DFT results

According to HSE06, PdAgSrSi2 (I-4m2, No. 119) (remark: without LO-TO splitting) has an ω_max(Γ) of 352 cm-1.
At the r2SCAN level, Ba6Te2S3Se (C2) shows an ε_s of 14.5.
At the PBEsol level, Ga3AlPAs3 (R3m) (+1.2% biaxial strain in the (11-20) plane) (remark: without LO-TO splitting) shows an ω_max(Γ) of 367 cm-1.
According to HISS, LiAuNb (Cmme, No. 67) (at 3 GPa) has an electronic DOS in a window of about ±0.2 eV centered on the Fermi energy of 0.309 states/eV per atom.
At the HISS level, dibismuth tetroxide (C2/c, No. 15) (+3% uniaxial strain along [001]) shows a calculated E_g of 2.98 eV. Experimentally, unstrained BiO2 (C2/c) has an optical gap of 2.0 eV (at an unstated temperature).
At the SOGGA level, ZrAgAl (P-6m2) (-0.75% uniaxial strain along [0001]) (remark: without LO-TO splitting) shows an ω_max(Γ) of 317 cm-1.
At the r2SCAN level, BaZrTe3 (Cmmm) shows a formation enthalpy of -1.35 eV per atom.
At the TM level, EuGe2-type barium silicide (at 1 GPa) shows an electronic DOS in a window of about ±0.2 eV centered on the Fermi energy of 0.410 states/eV per atom and an average Fermi velocity of 5.827 10⁵ m/s.
At the HSE06 level, tetragonal SrTiO3 (I4/mcm) (+3.6% shear strain between [110] and [001]) shows an avg. NN distance r_NN of 2.092 angstrom, a minimum first-shell coordination distance d_min of Ti of 1.949 angstrom and a distance from Ti to its farthest first-shell neighbor of 1.951 angstrom.
According to PET-OMat-S+D3(BJ) (machine-learned potential), GaPSiTe (P3m1) has a compression modulus of 38 GPa.
At the r²SCAN+D3(BJ)-ATM level, AgScF4 (P4/mmm, No. 123) shows an ε_s of 12.3.
According to r²SCAN+D3(BJ)-ATM, MgZnBe2Se4 (I-4) has an electron effective mass m* of 0.38 m₀.
At the r2SCAN level, Nb5Pb (P2/m) shows a lattice constant a of 4.678 angstrom, a b-axis length of 3.497 angstrom, a c-axis length of 7.306 angstrom, a calculated density of 9.854 g/cm^3, an avg. NN distance r_NN of 2.846 angstrom and a mean separation ⟨d⟩ between lead and its 14 closest neighbors of 3.121 angstrom.
At the HISS level, In2Zn2NiPdTi2 (P-4m2, No. 115) (remark: without LO-TO splitting) shows an ω_max(Γ) of 266 cm-1.
According to DD-RSH-CAM, SrGe2I6 (C2/m, No. 12) has a calculated E_g of 3.36 eV.
At the PBEsol level, AlPt2V (Fm-3m, No. 225) shows a formation enthalpy of -0.59 eV per atom.